Calculated properties

At the HSE06+D3 level, C6H3Cl3 (#15) ((001) plane strained biaxially by -0.8%) shows a calculated band gap of 4.85 eV.
According to sX-LDA, C26H8F4N4S2 (#14) (under 1 GPa pressure) has a calculated band gap of 0.48 eV.
According to HSE06, Cd2SnSe3S (Cm) has a calculated band gap of 2.16 eV.
According to HSE06, Sr2NbO4 (#139) has a calculated band gap of 0.00 eV.
According to PBEsol, FeCo8 (#139) (uniaxially strained by -2% along [110]) has a calculated band gap of 0.00 eV.
According to mTASK, SrMg5P4 (#164) (+2.25% shear, axes [11-20] and [0001]) has a calculated band gap of 2.50 eV.
According to r2SCAN, Ti2GaC (#160) (uniaxially strained by +1% along [1-100]) has a calculated band gap of 0.00 eV.
At the r2SCAN level, AgSnBi2Te4 (#10) (under 8 GPa pressure) shows a calculated band gap of 0.00 eV.
According to SCAN, Ru2Si (#189) has a calculated band gap of 0.00 eV.
At the SCAN+rVV10 level, PuSn3 (#221) (remark: not the ground state) shows a calculated band gap of 0.00 eV.
At the r2SCAN level, ScTi3P2 (I4mm) shows a calculated band gap of 0.00 eV.
At the HSE06+D3(BJ) level, ZrMoS4 (#12) shows a calculated band gap of 0.00 eV.
According to PBEsol+SOC, In3GaO (#221) (in the unit cell of Y3GaO) has a calculated band gap of 0.00 eV.
At the HSEsol level, 1T-PdSe2 (uniaxially strained by +1% along [1-100]) shows a calculated band gap of 0.00 eV. In experiments on unstrained PdSe2 (Pbca), the band gap is 0.4 eV (powder, resistivity).
According to HSE06+D3, BiSbS3 (#12) (in the unit cell of BiSbSe3) has a calculated band gap of 1.47 eV.
According to HSE06, Zr3Ir2PdAl3 (P-62m) has a calculated band gap of 0.00 eV.